marcasite-type ruthenium diarsenide, under uniaxial strain of +1.5% in the [010] direction; GW (G0W0@PBE); computed band gap 0.8 eV; vs measured: unstrained RuAs2 (Pnnm): band gap = 0.69 eV (powder, temperature-dependent resistivity)
tantalum niobium selenide TaNbSe₅ (Pm); LDA (remark: doubtful: it includes the strain energy of another functional's geometry); formation energy -0.3 eV/atom
copper zinc oxide CuZnO₂ (R3m); HSE06; computed band gap 0.0 eV
copper indium telluride (P4̄m2); PBE+D3(BJ); volume 27 Å³/atom; vs measured: CuInTe2 (I-42d): volume = 29.33 Å³/atom (diffraction)
CGe₃ (P3m1), under biaxial strain of +2.4% in the (101̄0) plane; GFN1-xTB (tight binding); density of states within about 0.2 eV of the Fermi level 0.106 states/eV per atom; energy relative to the unstrained cell 10.93 meV/atom; mean in-plane stress, positive in tension 3.729 GPa
Ga3AlP2As2 (Cm); PBE; lattice constant a 13.20 Å; lattice constant b 3.977 Å; lattice constant c 6.886 Å; density 4.179 g/cm³; mean distance to the nearest neighbour 2.413 Å; β of the conventional cell 100.0 °
MnFe4Pt2Ni3 (Pm), +1% uniaxial strain along [010]; MACE-MPA-0 (machine-learned potential); volume 13 Å³/atom
W2MoSi6 (C222), +1% biaxial strain in the (001) plane, other dimensions held; PBEsol; lowest optical phonon at the zone centre (negative if imaginary) 153.7 cm⁻¹
ordered Ga₀.₅Al₀.₅As (Pmn2₁), using the GaAlP₂ cell parameters; PBE; mean distance to the nearest neighbour 2.383 Å; mean distance from the As site to its 4 nearest neighbours 2.385 Å
InGaAl2Sb4 (Pmm2); PBEsol; lowest optical phonon at the zone centre (negative if imaginary) 41.90 cm⁻¹
ordered Ta₀.₅Nb₀.₅ (P4/nmm); r²SCAN; density of states within about 0.2 eV of the Fermi level 1.395 states/eV per atom
orthorhombic lanthanum dititanate (Cmc2₁); PBEsol (remark: doubtful); hole mass (harmonic mean over directions) 3.879 m_e